Simulation summary

Within PBEsol, Li₃SiC₂ (Imm2, no. 44) (remark: doubtful) is found to have a hole eff. mass (directional harmonic avg.) of 1.035 m_0.
Within r²SCAN+rVV10, Pt₃CoHf₂Si₄ (C222, no. 21) is found to have a near-Fermi-level density of states (DOS, window half-width ≈ 0.2 eV) of 0.435 states/eV per atom, a spin polarization near E_F of 12.08 % and a largest on-site spin moment of 1.144 Bohr magnetons.
RuPt (P-6m2) (+3% biaxial strain in the (11-20) plane) was studied in optB88-vdW, where its mean atomic volume equals 15.4 Å3/atom.
Within GW (G₀W₀@PBE), ice VIII (dihydrogen monoxide) (+1% biaxial strain parallel to (001)) is found to have a computed E_g of 8.56 eV. As measured, unstrained H2O (ice, P63/mmc) has an optical gap of 7.4 eV (ultraviolet absorption edge).
Within PBE+D3(BJ), rock-salt NaBr (Fm-3m) is found to have a hole eff. mass (directional harmonic avg.) of 0.969 m_0.
Ta₂CaSrO₆ (Imm2, no. 44) (-3.6% biaxial strain in (001), no Poisson relaxation) was studied in r²SCAN, where its average nearest-neighbor distance ⟨d_NN⟩ equals 2.067 angstrom, its shortest center-to-vertex distance in the Sr coordination polyhedron equals 2.436 angstrom and its maximum distance from Sr to its first-shell neighbors equals 3.248 angstrom.
Ge (P63/mmc) was studied in PBE, where its minimum optical phonon frequency ω_min at the Γ point (imaginary modes negative) equals -40.28 1/cm.
Within PBE+U, Mn₂KSe₂O₁₀ (C2/m, no. 12) is found to have a largest on-site spin moment of 3.810 Bohr magnetons.
SnSiO₄ (P2₁, no. 4) was studied in PBEsol, where its shortest center-to-vertex distance in the Si coordination polyhedron equals 1.623 angstrom and its maximum distance from Si to its first-shell neighbors equals 1.649 angstrom.
LaCoO₃ (lanthanum cobaltate) (Imma, no. 74) (spin-polarized, FM) was studied in PBE, where its ΔE_f equals -2.20 eV atom⁻¹. Measurements on LaCoO3 (R-3c) find a formation enthalpy of -1232 kJ/mol (powder, 298.15 K, acid solution calorimetry).
Within PBE+D3(BJ), AlB₃N₄ (P6̄m2, no. 187) (at a pressure of 0.5 GPa) (remark: doubtful) is found to have a c-axis length of 13.20 angstrom.
double perovskite ReSr₂LiO₆ (Fm3̄m, no. 225) (+2% [111] uniaxial strain) was studied in r²SCAN, where its strain energy equals 2.619 meV atom⁻¹ and its uniaxial normal stress (compression negative) equals 3.432 GPa.
Hf₅W₃Si₆Ge₂ (Pmm2, no. 25) (+2.4% [010] uniaxial strain) was studied in PBEsol, where its unit cell dimension a equals 3.165 angstrom, its lattice parameter b equals 8.299 angstrom, its c-axis length equals 10.06 angstrom, its ρ_calc equals 11.05 g/cm3, its average nearest-neighbor distance ⟨d_NN⟩ equals 2.659 angstrom and its shortest center-to-vertex distance in the Ge coordination polyhedron equals 2.620 angstrom.
Within r²SCAN+rVV10, NbTa₂N₃ (P6̄, no. 174) (+1% biaxial strain in (101̄0), no Poisson relaxation) (remark: doubtful) is found to have a near-Fermi-level density of states (DOS, window half-width ≈ 0.2 eV) of 0.095 states/eV per atom.
Within PET-MAD-S 1.6 (machine-learned potential), beta-AlGaO₃ (-3% biaxial strain in (001), no Poisson relaxation) is found to have a strain energy of 26.87 meV atom⁻¹ and a mean in-plane normal stress in the tension-positive convention of -15.29 GPa.
TaScPb₂S₆ (C2/m, no. 12) (+1% [100] uniaxial strain) was studied in PBE, where its mean atomic volume equals 23.2 Å3/atom.
SiCO₄ (Cmmm, no. 65) (at a pressure of 4 GPa) was studied in rev-vdW-DF2, where its mean atomic volume equals 7.3 Å3/atom.
Within PBE0@PBE, SnSi₂ (Imm2, no. 44) (+3.38% [010]/[001] shear strain) is found to have a computed E_g of 1.40 eV.
Al₂PtIr (P4/mmm, no. 123) was studied in WC, where its ΔE_f equals -0.93 eV atom⁻¹.
Within revPBE+D3(BJ), LaLuO₃ (lanthanum lutetium oxide) (R3̄c, no. 167) is found to have a hole eff. mass (directional harmonic avg.) of 0.927 m_0.
Within r²SCAN, Sn₃Ge₄Te₇ (C2/m, no. 12) (-3% biaxial strain parallel to (010)) is found to have a maximum distance from Ge to its first-shell neighbors of 3.002 angstrom and a perpendicular strain ε_⊥ along the (010) normal of 1.589 %.
Within LDA, CoCrB₂ (Pmn2₁, no. 31) (remark: doubtful: it includes the strain energy of another functional's geometry) is found to have a ΔE_f of -0.50 eV atom⁻¹.
Within MACE-MPA-0 (machine-learned potential), AlInTi₄N₂ (P6̄m2, no. 187) is found to have a G_Hill of 97.16 GPa, a VRH-averaged elastic modulus E of 239.2 GPa, a C11 of 273.3 GPa, a C12 of 76.75 GPa, a C13 of 79.78 GPa and a C33 of 318.6 GPa.
rock-salt zinc monoxide (Fm3̄m, no. 225) was studied in PBE+D3(BJ), where its mean atomic volume equals 10.0 Å3/atom. In experiments on ZnO (P63mc), the volume is 11.90 Å³/atom (298 K, diffraction).
ZrHfBa₂O₆ (P4/mmm, no. 123) (+2.25% strain along the [001] axis, no transverse cell relaxation) was studied in PBEsol (remark: without LO-TO splitting), where its highest phonon wavenumber at q = 0 (without LO–TO splitting) equals 652 1/cm.
Within LDA, CoMnTi₂ (P4/mmm, no. 123) is found to have a mean atomic volume of 12.2 Å3/atom.
BiSe (bismuth monoselenide) (P6₃/mmc, no. 194) was studied in PBEsol (remark: doubtful), where its near-Fermi-level density of states (DOS, window half-width ≈ 0.2 eV) equals 0.536 states/eV per atom and its average v_F equals 6.898 10⁵ m/s.
Within LDA, GeSc₄Te₇ (P3̄m1, no. 164) is found to have a hole eff. mass (directional harmonic avg.) of 0.344 m_0.
PdPtSi₂ (Cc, no. 9) (+2% biaxial strain parallel to (010)) was studied in PBE, where its unit cell dimension a equals 7.243 angstrom, its lattice parameter b equals 11.92 angstrom, its c-axis length equals 5.753 angstrom, its ρ_calc equals 9.565 g/cm3, its average nearest-neighbor distance ⟨d_NN⟩ equals 2.457 angstrom and its shortest center-to-vertex distance in the Si coordination polyhedron equals 2.439 angstrom.
Within PBE, NiH (nickel monohydride) (Fm3̄m, no. 225) is found to have an average v_F of 4.077 10⁵ m/s, a G_Hill of 68.91 GPa, a VRH-averaged elastic modulus E of 185.2 GPa, a C11 of 274.5 GPa, a C12 of 159.2 GPa and a C44 of 77.61 GPa.
Al₄InSc₃N₈ (R3̄m, no. 166) was studied in PBE, where its mean atomic volume equals 10.2 Å3/atom.
Within PBE+D3(BJ), AlBNP (P6̄m2, no. 187) (+2% [112̄0] uniaxial strain) (remark: doubtful: the gap is so narrow that the bands may be crossed or inverted) is found to have a computed lowest direct bandgap of 0.477 eV.